crystal; space group; system; theory; remark; result; measured
tetragonal VRuN (vanadium ruthenium nitride); I-4m2, no. 119; -; r²SCAN; doubtful: it includes the strain energy of another functional's geometry; formation enthalpy -0.40 eV per atom; -
tetragonal Fe3Co2Al intermetallic; P4/mmm, no. 123; V_Fe (q = 0) (8-fold site), 24 atoms per supercell; PBEsol; -; "mean outward NN displacement Δr around the defect -0.034 angstrom; displacement d_max of the most displaced host atom 0.069 angstrom"; -
monoclinic HfSn2SSe5; Cm, no. 8; -; r2SCAN+D3(BJ); -; "unit-cell edge length a 13.93 angstrom; b 3.766 angstrom; cell length c 9.159 angstrom; density ρ 6.055 g/cm3; ⟨d_NN⟩ 2.649 angstrom; interaxial angle β in the conventional cell 105.8 °"; -
rhombohedral BeTiCTe; R3m, no. 160; (11-20) slab, 6.7 Å thick film; PBE; doubtful: the cells may differ in a second way, such as a distortion that only some of them made, so their differences needn't come from the stated change; electron affinity 3.79 eV; -
tetragonal IrCoCdSi (iridium cobalt cadmium silicide); P4mm, no. 99; (110) slab, 4.0 Å thick film; PBEsol; -; net magnetic moment μ 0.36 μB per atom; -
SnSi2Ge3; P3m1; Al substituting for Sn (site 1 of 2), 1 in 8; PBEsol0; doubtful; "M_tot per cell 0.000 Bohr magnetons; largest single-site spin moment (m_max) 0.000 Bohr magnetons"; -
DyLaCdZn; F-43m; -; SevenNet-l3i5 (machine-learned potential); without LO-TO splitting; ω_max(Γ) 104 cm⁻¹; -
2H-GaCuO2; P63/mmc; (10-10) surface, 5.2 Å film; PBE; -; calculated smallest valence-to-conduction band gap at the same k-point 1.232 eV; bulk GaCuO2 (Pna21): band gap = 1.47 eV (powder, diffuse reflectance absorption edge)
hexagonal WMoS4 (tungsten molybdenum sulfide); P-6m2, no. 187; V_W (q = 0), 24 atoms per supercell; PBE+D3(BJ); -; "mean outward NN displacement Δr around the defect 0.000 angstrom; displacement d_max of the most displaced host atom 0.078 angstrom"; -
monoclinic Cs2Mg2Br3I3; Pm, no. 6; Te_I (site 1 of 3), dopant: Te, 16.7%; RPBE+D3; doubtful; "M_tot per cell 0.333 Bohr magnetons; largest single-site spin moment (m_max) 0.116 Bohr magnetons"; -
YScN2 (yttrium scandium nitride); -; (110)-oriented slab, t_film ≈ 10 Å, surface ∥ parent {100}_cubic, outermost Y → Al; LDA; -; electron affinity 4.64 eV; -
cubic AuBi2 intermetallic; Fm-3m, no. 225; (111) slab, 12.3 Å thick film; PW91; -; WF 4.06 eV; -
cubic Rb2TeCl6; Fm-3m, no. 225; -; r²SCAN; -; "direction-averaged optical dielectric constant 3.167; n_avg (long-wavelength limit, mean over directions) 1.780; double refraction (n_e − n_o) 0.000"; refractive index = 1.867 (K2PtCl6 type, at 589 nm)
monoclinic SnSi7 (tin silicide); C2/m, no. 12; -; r²SCAN; -; "density ρ 3.017 g/cm3; ⟨d_NN⟩ 2.375 angstrom; unit-cell edge length a 25.86 angstrom; b 3.940 angstrom; cell length c 6.838 angstrom; interaxial angle β in the conventional cell 95.10 °"; -
monoclinic InGa2N3 (indium gallium nitride); Cm, no. 8; -; LDA; doubtful: it includes the strain energy of another functional's geometry; formation enthalpy -0.55 eV per atom; -
monoclinic YCI; C2/m, no. 12; -; PET-OMAD-S (machine-learned potential); doubtful: it includes the strain energy of another functional's geometry; formation enthalpy -0.99 eV per atom; -
HfO2; P42/nmc; (100) surface, 7.1 Å film; PBE; -; electron affinity 1.99 eV; HfO2 (phase not stated): electron affinity = 2.5 eV
RuNiSi4; R-3m; (11-20) surface, 3.9 Å film; PBE; doubtful; electronic density of states near the Fermi level (within about 0.2 eV) 0.319 states/eV per atom; -
L12 Pd3Fe; -; Fe_Pd (q = 0), supercell of 32 atoms, under palladium-rich conditions; PBEsol; -; E_form 0.55 eV; -
HgZnTe2; R3m; (11-20) surface, 4.4 Å film; PBEsol; -; "⟨d_NN⟩ 2.610 angstrom; film thickness measured between the outermost atomic centers 2.929 angstrom; closest atom–atom distance 2.555 angstrom"; -
monoclinic Sn3GeSSe7; Pm, no. 6; ultrathin sheet, 2-layer-thick film; PBE+D3(BJ); doubtful; valence band maximum below the vacuum level 5.86 eV; -
cubic MgO (magnesium oxide); Fm-3m, no. 225; -; vdW-DF-cx; -; atomic volume 9.7 A^3/atom; volume = 9.33 Å³/atom (298 K, diffraction)
monoclinic SiGeN2O; P21, no. 4; -; PBEsol; -; calculated bandgap energy 3.77 eV; -
trigonal Mg2Cd2Se3Te; P3m1, no. 156; (11-20) slab, 4.4 Å thick film; PBE; -; electron affinity 3.52 eV; -